DFT results

Crystal, Space group, Case, observed, Theory, Remark, Result
orthorhombic Pt₃Au₂Ag, Amm2, "(010) face, film thickness 8.3 Å", -, BLYP, -, computed band-gap energy 0.00 eV
tetragonal ordered CoGe₀.₄Si₀.₆, P4/mmm, -, -, DFT-PBEsol, -, magnetic moment 0.26 μB/atom
rhombohedral Mg₂Zn₅O₇, R3m, "neutral O vacancy defect (site 6 of 7), 42-atom host supercell", -, HSE06@PBE, -, computed largest energy gap near the Fermi level 1.770 eV; computed electronic gap between occupied and empty levels 1.770 eV
Si2GeSn, P3m1, -, -, DFT-r2SCAN, -, atomic volume 24.2 Å³ per atom
trigonal ordered Ga₀.₅Al₀.₅N, P3m1, "P dopant on a N site (next to 3 Al and 1 Ga), 1 out of 18", -, AM05, -, computed largest energy gap near the Fermi level 2.316 eV; computed electronic gap between occupied and empty levels 2.316 eV
AuZnPt4, Pm, -, -, DFT-PBEsol, -, atomic volume 15.1 Å³ per atom
Cd5S2Se2Te, I-4m2, -, -, r2SCAN+rVV10, doubtful: it includes the strain energy of another functional's geometry, ΔHf -0.70 eV atom⁻¹
chalcopyrite CuAlS2, I-42d, -, volume 18.38 Å³/atom (diffraction), rev-vdW-DF2, -, atomic volume 18.6 Å³ per atom